Computed values

[PBEsol] KLiTa2O6 (R32, #155), pressurized to 8 GPa: lattice parameter a = 5.377 angstrom, c-axis lattice parameter = 13.58 angstrom, calculated density = 7.383 g cm⁻³, average nearest-neighbor distance = 2.030 angstrom, minimum first-shell coordination distance d_min of Ta = 1.948 angstrom, distance from tantalum to the furthest atom in its first coordination sphere = 1.985 angstrom
[PBEsol] TiPt7Si5Ge3 (Pm, #6), +0.75% [100] uniaxial strain: lattice parameter a = 6.094 angstrom, unit-cell edge length b = 3.625 angstrom, c-axis lattice parameter = 11.20 angstrom, calculated density = 11.89 g cm⁻³, average nearest-neighbor distance = 2.459 angstrom, minimum first-shell coordination distance d_min of Pt = 2.383 angstrom
[r2SCAN] ZrTi2N3 (C2/m, #12), -2.4% (010) biaxial strain: lattice parameter a = 13.19 angstrom, unit-cell edge length b = 3.143 angstrom, c-axis lattice parameter = 6.032 angstrom, calculated density = 6.255 g cm⁻³, average nearest-neighbor distance = 2.095 angstrom, minimum first-shell coordination distance d_min of N = 2.077 angstrom
[PBEsol] Cu2WS4, sheet: lattice parameter a = 5.378 angstrom, average nearest-neighbor distance = 2.252 angstrom, thickness between the outermost atoms = 2.587 angstrom, minimum first-shell coordination distance d_min of Cu = 2.301 angstrom, distance from copper to the furthest atom in its first coordination sphere = 2.301 angstrom
[PBE+U] BaCaV2O7 (Immm, #71): lattice parameter a = 3.857 angstrom, unit-cell edge length b = 7.509 angstrom, c-axis lattice parameter = 19.49 angstrom
[PBE] CsW2O6 (Fd-3m): lattice parameter a = 10.43 angstrom, calculated density = 6.990 g cm⁻³, average nearest-neighbor distance = 2.094 angstrom; vs measured: a = 10.321 Å (single crystal, 250 K, synchrotron single-crystal X-ray diffraction)
[PBE] HoCo6Ge6 (P6/mmm, #191): lattice parameter a = 5.093 angstrom, c-axis lattice parameter = 7.838 angstrom
[PBEsol] Co3Pd (P-3m1): lattice parameter a = 2.560 angstrom, c-axis lattice parameter = 32.68 angstrom, calculated density = 10.14 g cm⁻³, average nearest-neighbor distance = 2.474 angstrom, minimum first-shell coordination distance d_min of Co = 2.412 angstrom, distance from cobalt to the furthest atom in its first coordination sphere = 2.619 angstrom
[r²SCAN+D3(BJ)] AsI3 (R-3), at 1 GPa: lattice parameter a = 7.032 angstrom, c-axis lattice parameter = 19.78 angstrom, calculated density = 5.359 g cm⁻³, average nearest-neighbor distance = 2.759 angstrom, minimum first-shell coordination distance d_min of As = 2.759 angstrom; vs measured: AsI3 (R-3) at ambient pressure: density = 4.69 g/cm³ (298 K); AsI3 (hR8, R-3) at ambient pressure: a = 7.18 Å
[PBE] AgCuSn2 (P-3m1, #164): lattice parameter a = 4.288 angstrom, c-axis lattice parameter = 5.437 angstrom, calculated density = 7.843 g cm⁻³, average nearest-neighbor distance = 2.726 angstrom
[PBEsol] AlB3P4 (P-43m, #215): lattice parameter a = 4.784 angstrom, calculated density = 2.780 g cm⁻³, average nearest-neighbor distance = 2.050 angstrom, minimum first-shell coordination distance d_min of P = 2.025 angstrom, distance from phosphorus to the furthest atom in its first coordination sphere = 2.228 angstrom
[rev-vdW-DF2] NbMoS3Se (P3m1): lattice parameter a = 3.280 angstrom, c-axis lattice parameter = 12.33 angstrom, calculated density = 5.262 g cm⁻³, average nearest-neighbor distance = 2.465 angstrom, minimum first-shell coordination distance d_min of Se = 2.544 angstrom, distance from selenium to the furthest atom in its first coordination sphere = 2.544 angstrom